DFT results

According to Boltzmann equation in PET-MAD, on a structure that the potential relaxed and DFT didn't, beta-zirconium chloronitride (temperature: 300) has an average phonon thermal conductivity at 300 K from Boltzmann transport with an ML potential of 14.51 W/mK, an orientation-averaged phonon thermal conductivity at 300 K excluding phonon-isotope scattering (BTE with MLIP force constants) of 15.27 W/mK, a phonon ⟨Γ/ω⟩ at 300 K (MLIP, BTE) of 1.0 %, a coherence (tunnelling) conductivity normalised to total κ_L at 300 K (BTE, MLIP force constants) of 1 %, a four-phonon scattering fraction for heat-carrying phonons at 300 K (BTE, MLIP) of 5 % and a phonon mean free path at 50% cumulative lattice thermal conductivity at 300 K (BTE, machine-learning potential) of 53.0 nm. At the Boltzmann equation in PET-OMat, on a structure that the potential relaxed and DFT didn't level, AgBaCl6La [P-6, #174] (temperature: 300) shows an average phonon thermal conductivity at 300 K from Boltzmann transport with an ML potential of 0.72 W/mK, a phonon thermal conductivity in the direction of highest conductivity at 300 K from Boltzmann transport calculations with an ML potential of 0.91 W/mK, a smallest eigenvalue of κ_lat (ML potential, phonon BTE, T = 300 K) of 0.63 W/mK, a κ_ph anisotropy ratio (max/min, 300 K, MLFF + BTE) of 1.45, an orientation-averaged phonon thermal conductivity at 300 K excluding phonon-isotope scattering (BTE with MLIP force constants) of 0.72 W/mK and a phonon ⟨Γ/ω⟩ at 300 K (MLIP, BTE) of 7.0 %. According to Boltzmann equation in PET-MAD, on a structure that the potential relaxed and DFT didn't, NaMgSb [F-43m] (temperature: 300, grain: 50) has an average phonon thermal conductivity at 300 K from Boltzmann transport with an ML potential of 5.23 W/mK, a phonon thermal conductivity in the direction of highest conductivity at 300 K from Boltzmann transport calculations with an ML potential of 5.23 W/mK, a smallest eigenvalue of κ_lat (ML potential, phonon BTE, T = 300 K) of 5.23 W/mK, a κ_ph anisotropy ratio (max/min, 300 K, MLFF + BTE) of 1.00, an orientation-averaged phonon thermal conductivity at 300 K excluding phonon-isotope scattering (BTE with MLIP force constants) of 5.29 W/mK and a phonon ⟨Γ/ω⟩ at 300 K (MLIP, BTE) of 1.8 %. According to Boltzmann equation in PET-MAD (on a structure that the potential relaxed and DFT didn't), CaP2Zn2 [P-3m1, #164] (temperature: 300, grain: 50) has an average phonon thermal conductivity at 300 K from Boltzmann transport with an ML potential of 6.40 W/mK, a phonon thermal conductivity in the direction of highest conductivity at 300 K from Boltzmann transport calculations with an ML potential of 7.00 W/mK, a smallest eigenvalue of κ_lat (ML potential, phonon BTE, T = 300 K) of 5.20 W/mK, a κ_ph anisotropy ratio (max/min, 300 K, MLFF + BTE) of 1.34, an orientation-averaged phonon thermal conductivity at 300 K excluding phonon-isotope scattering (BTE with MLIP force constants) of 6.70 W/mK and a phonon ⟨Γ/ω⟩ at 300 K (MLIP, BTE) of 2.2 %. Experimentally, it has a thermal conductivity of 3.3 W/(m K) (295 K, experimental lattice thermal conductivity). At the Boltzmann equation in PET-MAD, on a structure that the potential relaxed and DFT didn't level, BaO4PdPt [Pnma, #62] (temperature: 300) shows an average phonon thermal conductivity at 300 K from Boltzmann transport with an ML potential of 9.20 W/mK, a phonon thermal conductivity in the direction of highest conductivity at 300 K from Boltzmann transport calculations with an ML potential of 16.96 W/mK, a smallest eigenvalue of κ_lat (ML potential, phonon BTE, T = 300 K) of 3.50 W/mK, a κ_ph anisotropy ratio (max/min, 300 K, MLFF + BTE) of 4.85, an orientation-averaged phonon thermal conductivity at 300 K excluding phonon-isotope scattering (BTE with MLIP force constants) of 9.43 W/mK and a phonon ⟨Γ/ω⟩ at 300 K (MLIP, BTE) of 0.8 %. At the Boltzmann equation in PET-MAD, on a structure that the potential relaxed and DFT didn't level, Br2ClLa2N [Ibam, #72] (temperature: 300) shows an average phonon thermal conductivity at 300 K from Boltzmann transport with an ML potential of 1.55 W/mK, a phonon thermal conductivity in the direction of highest conductivity at 300 K from Boltzmann transport calculations with an ML potential of 2.79 W/mK, a smallest eigenvalue of κ_lat (ML potential, phonon BTE, T = 300 K) of 0.84 W/mK, a κ_ph anisotropy ratio (max/min, 300 K, MLFF + BTE) of 3.33, an orientation-averaged phonon thermal conductivity at 300 K excluding phonon-isotope scattering (BTE with MLIP force constants) of 1.57 W/mK and a phonon ⟨Γ/ω⟩ at 300 K (MLIP, BTE) of 3.1 %. According to Boltzmann equation in PET-OMat, on a structure that the potential relaxed and DFT didn't, LaLuO3 [Pnma] (temperature: 300) has an average phonon thermal conductivity at 300 K from Boltzmann transport with an ML potential of 2.95 W/mK, a phonon thermal conductivity in the direction of highest conductivity at 300 K from Boltzmann transport calculations with an ML potential of 3.29 W/mK, a smallest eigenvalue of κ_lat (ML potential, phonon BTE, T = 300 K) of 2.53 W/mK, a κ_ph anisotropy ratio (max/min, 300 K, MLFF + BTE) of 1.30, an orientation-averaged phonon thermal conductivity at 300 K excluding phonon-isotope scattering (BTE with MLIP force constants) of 2.95 W/mK and a phonon ⟨Γ/ω⟩ at 300 K (MLIP, BTE) of 4.1 %. According to Boltzmann equation in PET-MAD, on a structure that the potential relaxed and DFT didn't, yttrium digermanate [Fd-3m, #227] (temperature: 300) has an average phonon thermal conductivity at 300 K from Boltzmann transport with an ML potential of 7.48 W/mK, a phonon thermal conductivity in the direction of highest conductivity at 300 K from Boltzmann transport calculations with an ML potential of 7.48 W/mK, a smallest eigenvalue of κ_lat (ML potential, phonon BTE, T = 300 K) of 7.48 W/mK, a κ_ph anisotropy ratio (max/min, 300 K, MLFF + BTE) of 1.00, an orientation-averaged phonon thermal conductivity at 300 K excluding phonon-isotope scattering (BTE with MLIP force constants) of 7.51 W/mK and a phonon ⟨Γ/ω⟩ at 300 K (MLIP, BTE) of 1.9 %. At the Boltzmann equation in PET-OMat, on a structure that the potential relaxed and DFT didn't level, CeThN2Te [P4/mmm] (temperature: 300) shows an average phonon thermal conductivity at 300 K from Boltzmann transport with an ML potential of 7.39 W/mK, a phonon thermal conductivity in the direction of highest conductivity at 300 K from Boltzmann transport calculations with an ML potential of 10.35 W/mK, a smallest eigenvalue of κ_lat (ML potential, phonon BTE, T = 300 K) of 1.46 W/mK, a κ_ph anisotropy ratio (max/min, 300 K, MLFF + BTE) of 7.11, an orientation-averaged phonon thermal conductivity at 300 K excluding phonon-isotope scattering (BTE with MLIP force constants) of 7.51 W/mK and a phonon ⟨Γ/ω⟩ at 300 K (MLIP, BTE) of 1.5 %. According to Boltzmann equation in PET-MAD, on a structure that the potential relaxed and DFT didn't, K2Sn2O3 [I213] (temperature: 300) has an average phonon thermal conductivity at 300 K from Boltzmann transport with an ML potential of 1.20 W/mK, a phonon thermal conductivity in the direction of highest conductivity at 300 K from Boltzmann transport calculations with an ML potential of 1.20 W/mK, a smallest eigenvalue of κ_lat (ML potential, phonon BTE, T = 300 K) of 1.20 W/mK, a κ_ph anisotropy ratio (max/min, 300 K, MLFF + BTE) of 1.00, an orientation-averaged phonon thermal conductivity at 300 K excluding phonon-isotope scattering (BTE with MLIP force constants) of 1.20 W/mK and a phonon ⟨Γ/ω⟩ at 300 K (MLIP, BTE) of 5.6 %. According to Boltzmann equation in PET-MAD, on a structure that the potential relaxed and DFT didn't, O3PdZn2 [P42/mmc, #131] (temperature: 300) has an average phonon thermal conductivity at 300 K from Boltzmann transport with an ML potential of 27.62 W/mK, a phonon thermal conductivity in the direction of highest conductivity at 300 K from Boltzmann transport calculations with an ML potential of 32.61 W/mK, a smallest eigenvalue of κ_lat (ML potential, phonon BTE, T = 300 K) of 17.65 W/mK, a κ_ph anisotropy ratio (max/min, 300 K, MLFF + BTE) of 1.85, an orientation-averaged phonon thermal conductivity at 300 K excluding phonon-isotope scattering (BTE with MLIP force constants) of 30.07 W/mK and a phonon ⟨Γ/ω⟩ at 300 K (MLIP, BTE) of 0.6 %. According to Boltzmann equation in PET-MAD, on a structure that the potential relaxed and DFT didn't, AlB2O6Rh [R-3, #148] (temperature: 300) has an average phonon thermal conductivity at 300 K from Boltzmann transport with an ML potential of 40.16 W/mK, a phonon thermal conductivity in the direction of highest conductivity at 300 K from Boltzmann transport calculations with an ML potential of 44.30 W/mK, a smallest eigenvalue of κ_lat (ML potential, phonon BTE, T = 300 K) of 31.89 W/mK, a κ_ph anisotropy ratio (max/min, 300 K, MLFF + BTE) of 1.39, an orientation-averaged phonon thermal conductivity at 300 K excluding phonon-isotope scattering (BTE with MLIP force constants) of 40.46 W/mK and a phonon ⟨Γ/ω⟩ at 300 K (MLIP, BTE) of 0.6 %. According to Boltzmann equation in PET-MAD, on a structure that the potential relaxed and DFT didn't, BGaO6Sc2 [P21/m, #11] (temperature: 300) has an average phonon thermal conductivity at 300 K from Boltzmann transport with an ML potential of 10.15 W/mK, a phonon thermal conductivity in the direction of highest conductivity at 300 K from Boltzmann transport calculations with an ML potential of 17.00 W/mK, a smallest eigenvalue of κ_lat (ML potential, phonon BTE, T = 300 K) of 6.16 W/mK, a κ_ph anisotropy ratio (max/min, 300 K, MLFF + BTE) of 2.76, an orientation-averaged phonon thermal conductivity at 300 K excluding phonon-isotope scattering (BTE with MLIP force constants) of 10.23 W/mK and a phonon ⟨Γ/ω⟩ at 300 K (MLIP, BTE) of 1.1 %. According to Boltzmann equation in PET-MAD, on a structure that the potential relaxed and DFT didn't, AgNa2O4Ta [P2/c, #13] (temperature: 300) has an average phonon thermal conductivity at 300 K from Boltzmann transport with an ML potential of 1.78 W/mK, a phonon thermal conductivity in the direction of highest conductivity at 300 K from Boltzmann transport calculations with an ML potential of 2.81 W/mK, a smallest eigenvalue of κ_lat (ML potential, phonon BTE, T = 300 K) of 0.92 W/mK, a κ_ph anisotropy ratio (max/min, 300 K, MLFF + BTE) of 3.06, an orientation-averaged phonon thermal conductivity at 300 K excluding phonon-isotope scattering (BTE with MLIP force constants) of 1.78 W/mK and a phonon ⟨Γ/ω⟩ at 300 K (MLIP, BTE) of 4.0 %. At the Boltzmann equation in PET-MAD, on a structure that the potential relaxed and DFT didn't level, AsBaFZn [P4/nmm, #129] (temperature: 300) shows an average phonon thermal conductivity at 300 K from Boltzmann transport with an ML potential of 4.03 W/mK, a phonon thermal conductivity in the direction of highest conductivity at 300 K from Boltzmann transport calculations with an ML potential of 4.76 W/mK, a smallest eigenvalue of κ_lat (ML potential, phonon BTE, T = 300 K) of 2.56 W/mK, a κ_ph anisotropy ratio (max/min, 300 K, MLFF + BTE) of 1.86, an orientation-averaged phonon thermal conductivity at 300 K excluding phonon-isotope scattering (BTE with MLIP force constants) of 4.05 W/mK and a phonon ⟨Γ/ω⟩ at 300 K (MLIP, BTE) of 2.3 %. At the Boltzmann equation in PET-MAD, on a structure that the potential relaxed and DFT didn't level, KLaP4Zn4 [P-3m1, #164] (temperature: 300) shows an average phonon thermal conductivity at 300 K from Boltzmann transport with an ML potential of 3.66 W/mK, a phonon thermal conductivity in the direction of highest conductivity at 300 K from Boltzmann transport calculations with an ML potential of 4.77 W/mK, a smallest eigenvalue of κ_lat (ML potential, phonon BTE, T = 300 K) of 1.45 W/mK, a κ_ph anisotropy ratio (max/min, 300 K, MLFF + BTE) of 3.29, an orientation-averaged phonon thermal conductivity at 300 K excluding phonon-isotope scattering (BTE with MLIP force constants) of 3.81 W/mK and a phonon ⟨Γ/ω⟩ at 300 K (MLIP, BTE) of 1.7 %.